## RbY₂TlS₄ in P6̄m2
DFT (PBEsol) results
remark: without LO-TO splitting
highest phonon wavenumber at q = 0 (without LO–TO splitting): 306 cm-1

## SrBi2SnO6 in R3, at 4 GPa
evGW@r²SCAN results
computed VBM–CBM gap: 4.36 eV

## Al₂CO in P4̄m2
DFT (r2SCAN) results
a: 3.272 Å
unit-cell parameter c: 4.133 Å
ρ_calc: 3.075 g/cc
average nearest-neighbour interatomic distance: 1.924 Å
measured: Al2CO (wurtzite type, P63mc): density 3.09 g/cm³ (X-ray density, x-ray diffraction)

## Nb₂Mo₄IrGa in Pm
DFT (r2SCAN) results
D(E) averaged from about 0.2 eV below to about 0.2 eV above EF: 1.038 states/eV per atom

## chalcopyrite AgAlSe₂
PET-OMAD-S (machine-learned potential) results
mean atomic volume: 24.1 Å^3/atom
measured: volume 23.83 Å³/atom (diffraction)

## NbWCuAl₃ in R3m
MN15-L results
D(E) averaged from about 0.2 eV below to about 0.2 eV above EF: 0.281 states/eV per atom

## TiW2 in I4/mmm
AM05 results
D(E) averaged from about 0.2 eV below to about 0.2 eV above EF: 0.944 states/eV per atom
average band velocity magnitude at EF: 4.424 10⁵ m/s
structural energy difference relative to the P3̄m1 form: 18.47 meV/atom

## CaIn₂PbI₆ in R3
hybrid DFT (HSE06) results
mean atomic volume: 45.7 Å^3/atom